Calculated properties

- Cs<sub>2</sub>YInCl<sub>6</sub> (Fm-3m): r²SCAN+rVV10 cell volume per atom 35 Å³ per atom
- YAlSi<sub>2</sub> (P-3m1): DFT-PBEsol cell volume per atom 19 Å³ per atom
- TiTeSe (P2/m): DFT-r2SCAN cell volume per atom 26 Å³ per atom
- KSrTa<sub>2</sub>O<sub>6</sub> (P4/mmm): DFT-r2SCAN cell volume per atom 13 Å³ per atom
- La<sub>3</sub>BBi (Pm-3m): DFT-r2SCAN cell volume per atom 30 Å³ per atom
- Fe<sub>2</sub>C (diiron carbide) (Pnnm): DFT-r2SCAN cell volume per atom 9 Å³ per atom
- Sn<sub>2</sub>P<sub>2</sub>Se<sub>6</sub> (tin hexaselenohypodiphosphate) (R-3): r²SCAN+rVV10 cell volume per atom 27 Å³ per atom; vs experiment: Sn2P2Se6 (P21/c): volume 25.25 Å³/atom (diffraction)
- Ag<sub>5</sub>HgSbO<sub>6</sub> (P-31c): r²SCAN+rVV10 cell volume per atom 14 Å³ per atom
- α-formamidinium tin triiodide (Amm2): r²SCAN+rVV10 cell volume per atom 21 Å³ per atom; vs experiment: volume 21.13 Å³/atom (340 K, diffraction)
- YBiTe<sub>4</sub> (P4/nmm): r²SCAN+rVV10 cell volume per atom 30 Å³ per atom
- YRe<sub>2</sub> (P6<sub>3</sub>/mmc): DFT-r2SCAN cell volume per atom 19 Å³ per atom
- KCu<sub>4</sub>P<sub>2</sub> (R-3m): r²SCAN+rVV10 cell volume per atom 16 Å³ per atom
- NaBePO4 (sodium beryllium phosphate) (#161): r²SCAN+rVV10 cell volume per atom 14 Å³ per atom; vs experiment: NaBePO4 (P21/c): volume 10.74 Å³/atom (diffraction)
- Tl<sub>2</sub>Cu<sub>2</sub>HfTe<sub>4</sub> (P4<sub>2</sub>/mcm): r²SCAN+rVV10 cell volume per atom 29 Å³ per atom
- CdSnTeO<sub>6</sub> (P312): DFT-r2SCAN cell volume per atom 13 Å³ per atom
- Pb<sub>2</sub>La<sub>2</sub>O<sub>7</sub> (Fd-3m): DFT-r2SCAN cell volume per atom 15 Å³ per atom
- YSbTe<sub>2</sub> (P4/mmm): r²SCAN+D4 cell volume per atom 31 Å³ per atom
- MgSb (P6<sub>3</sub>/mmc): DFT-r2SCAN cell volume per atom 26 Å³ per atom
- SrCa(TeO<sub>3</sub>)<sub>2</sub> (P1): DFT-r2SCAN cell volume per atom 17 Å³ per atom
- RbMnAs (P4/nmm): r²SCAN+rVV10 cell volume per atom 26 Å³ per atom; vs experiment: volume 26.02 Å³/atom (diffraction)
- CsLuO<sub>2</sub> (R3): DFT-r2SCAN cell volume per atom 25 Å³ per atom
- La<sub>2</sub>ZnO<sub>4</sub> (I4/mmm): r²SCAN+rVV10 cell volume per atom 14 Å³ per atom
- Ba<sub>2</sub>AcAu<sub>3</sub>Si<sub>3</sub> (P-6m2): r²SCAN+rVV10 cell volume per atom 26 Å³ per atom
- SrCa<sub>3</sub>Sb<sub>2</sub>O (Imm2): DFT-r2SCAN cell volume per atom 27 Å³ per atom
- KNaBe<sub>2</sub>Sb<sub>2</sub> (P-6m2): DFT-r2SCAN cell volume per atom 26 Å³ per atom
- KSnAs<sub>3</sub>O<sub>6</sub> (R3): DFT-r2SCAN cell volume per atom 24 Å³ per atom
- NaAuTe (Pnma): DFT-r2SCAN cell volume per atom 29 Å³ per atom; vs experiment: NaAuTe (P63/mmc): volume 25.54 Å³/atom (diffraction)
- Tm<sub>4</sub>Ni<sub>2</sub>InGe<sub>4</sub> (C2/m): DFT-r2SCAN cell volume per atom 19 Å³ per atom; vs experiment: volume 19.06 Å³/atom (293 K, diffraction)
- RbYO<sub>2</sub> (P6<sub>3</sub>/mmc): r²SCAN+rVV10 cell volume per atom 17 Å³ per atom
- Cs2PdCl4 (P4/mmm): r²SCAN+rVV10 cell volume per atom 36 Å³ per atom; vs experiment: volume 36.76 Å³/atom (diffraction)
- spinel ZnCr<sub>2</sub>Se<sub>4</sub>: r²SCAN+rVV10 cell volume per atom 21 Å³ per atom
- TiBeSi (I4<sub>1</sub>md): DFT-r2SCAN cell volume per atom 13 Å³ per atom